| formula | space group | system | experiment | functional | remark | result |
|---|---|---|---|---|---|---|
| CsRbGe2Br6 | P4/mmm, no. 123 | cell parameters taken from CsRbSn2Br6 | - | PBE | - | mh* (harmonic average over directions) 0.192 m0 |
| HfCrFe2 | P4/mmm, no. 123 | ε_[001] = -3.6%, uniaxial | - | r²SCAN | without LO-TO splitting | highest phonon wavenumber at q = 0 (without LO–TO splitting) 303 cm^-1 |
| CrTaSe4 | - | 2D slab | - | HSEsol | - | magnetic moment 0.5 μ_B/atom |
| K2AuNbO4 | P-6m2, no. 187 | - | - | PBEsol | doubtful: the k-mesh, or the interpolation on it, may be too coarse | near-Fermi-level density of states (DOS, window half-width ≈ 0.2 eV) 0.151 states/eV per atom |
| Zn2PCl | P3m1 | +3% biaxial strain in the (0001) plane | - | SevenNet-l3i5+D3(BJ) (machine-learned potential) | - | atomic volume 23 Å3/atom |
| Ba3Hg3As2P | P-6, no. 174 | - | - | PBE | - | density ρ 7.357 g/cm^3; average nearest-neighbor distance ⟨dNN⟩ 3.181 Å; lattice parameter along the a axis 8.194 Å; lattice constant c 4.637 Å; avg. NN distance at the Ba site (11 neighbors) 3.557 Å |
| InGa3Sb4 | R3m | at 8 GPa | - | PBE | without LO-TO splitting | highest phonon wavenumber at q = 0 (without LO–TO splitting) 243 cm^-1 |
| Li2NiMn3O8 | R-3m, no. 166 | +0.5% (0001) biaxial strain | - | LDA+U | not the ground state; doubtful: it includes the strain energy of another functional's geometry | strain energy 2.998 meV per atom |
| CsCr2P2 | I4/mmm | - | - | PBEsol | - | magnetic moment 0.9 μ_B/atom |
| Ge2SiN4 | Cc, no. 9 | under 8 GPa pressure | - | HSE06@PBE | - | calculated Eg^dir 4.627 eV |
| WVS2Se2 | P-6m2, no. 187 | - | - | rev-vdW-DF2 | - | near-Fermi-level density of states (DOS, window half-width ≈ 0.2 eV) 0.272 states/eV per atom; near-EF spin polarization -5.78 %; largest single-site spin moment (m_max) 0.766 μ_B |
| LaY3Pt4Bi4 | Cm, no. 8 | +2.4% biaxial strain in (001), no Poisson relaxation | - | PBEsol | - | calculated E_gap 0.0 eV |
| CdI2-type stannic selenide | - | ε_[1-100] = +0.5%, uniaxial | unstrained SnSe2 (P-3m1): smallest direct gap 1.62 eV (optical measurement) | r2SCAN+rVV10 | - | calculated Eg^dir 1.429 eV |
| NaPO3 | R-3c | - | - | LDA | - | calculated Eg^dir 3.683 eV |
| Na3BS3 (sodium orthothioborate) | C2/c, no. 15 | shear strain of +4.5% between the [001] and [010] directions | - | SevenNet-0 (machine-learned potential) | - | strain energy 0.996 meV per atom; shear stress 0.341 GPa |
| WMoNi3Al7 | P312, no. 149 | - | - | MACE-MPA-0 (machine-learned potential) | - | elastic tensor component C44 69.96 GPa; Hill-averaged Poisson ratio 0.319; isotropic aggregate VP 5.727 km/s; transverse wave speed cT in a polycrystalline solid 2.952 km/s; Debye temperature from elastic constants 408.0 K |
| wurtzite GaN | P63mc | +2.4% biaxial strain in the (11-20) plane | - | r²SCAN | - | strain energy 15.33 meV per atom; mean biaxial stress (tension positive) 9.106 GPa |
| Nd2BiO2 | I4/mmm, no. 139 | +2% (001) biaxial strain | - | PBEsol | - | out-of-plane strain ε⊥ for the (001) orientation -1.930 % |
| Ba2SrTi3O9 | Cmmm, no. 65 | under 8 GPa pressure | - | GLLB-SC | - | calculated Eg^dir 3.946 eV |
| ordered Sc0.5Al0.5N | Cm, no. 8 | - | - | LDA | - | mh* (harmonic average over directions) 0.471 m0 |
| AlGaV2Se8 | C2 | - | - | PBEsol | - | min. Se–1NN distance 2.276 Å; distance from Se to its farthest first-shell neighbor 2.427 Å |
| Ti2WMoC4 | C2/m, no. 12 | - | - | PBE | - | E_f -0.5 eV per atom |
| MnFePt6 | Fm-3m, no. 225 | - | - | r²SCAN | - | near-EF spin polarization -1.93 %; G_Hill 90.38 GPa; isotropic Young's modulus in the Voigt–Reuss–Hill (VRH) scheme 240.4 GPa; elastic tensor component C11 318.0 GPa; elastic tensor component C12 194.9 GPa; elastic tensor component C44 117.0 GPa |
| FeAu2Ni | P4/mmm, no. 123 | - | - | EAM (force field) | not the ground state | lowest ω_opt(Γ) (< 0 if imaginary) 86.75 cm^-1 |